First-principles data

Q: What does r2SCAN meta-GGA give for F6 Hg1 Mg1 Tl2 (space group Fm-3m)?
A: The cell volume per atom is 15.7 Å³ per atom.

Task: estimate the r²SCAN+rVV10 result for Cl6 Ru1 Tc1 (space group P-31m).
Answer: cell volume per atom 23.5 Å³ per atom

Q: What does DFT (PBE) give for Cl2 N2 Ti1 Zr1 (space group Pmm2)?
A: The cell volume per atom is 20.9 Å³ per atom.

Task: estimate the r²SCAN+U result for F5 Li2 V1 (space group C2/c).
Answer: cell volume per atom 10.4 Å³ per atom

Q: What does r²SCAN+U+rVV10 give for Br2 Cl4 Nb1 V1 (space group C2)?
A: The cell volume per atom is 25.4 Å³ per atom.

Task: estimate the r²SCAN+U result for Mn3 O8 P2 (space group Cmce).
Answer: cell volume per atom 10.9 Å³ per atom
Experiment gives Mn3 O8 P2 (P21/c) a volume of 12.00 Å³/atom (diffraction).

Q: What does r²SCAN+rVV10 give for Ag1 Ba3 K1 Te3 (space group P4/mmm)?
A: The cell volume per atom is 42.5 Å³ per atom.

Task: estimate the HSE06 hybrid DFT result for SrAlGeCl (space group P3m1).
Answer: cell volume per atom 26.7 Å³ per atom

Q: What does r2SCAN meta-GGA give for F1 N1 Th1 (space group F-43m)?
A: The cell volume per atom is 15.3 Å³ per atom.

Task: estimate the r2SCAN meta-GGA result for CaBe2(BO3)2 (space group Fddd).
Answer: cell volume per atom 9.7 Å³ per atom

Task: estimate the r²SCAN+rVV10 result for Br4 Cl2 Mg3 (space group C2/m).
Answer: cell volume per atom 25.2 Å³ per atom

Task: estimate the r2SCAN meta-GGA result for As4 Cu3 La3 (space group I-43d).
Answer: cell volume per atom 21.0 Å³ per atom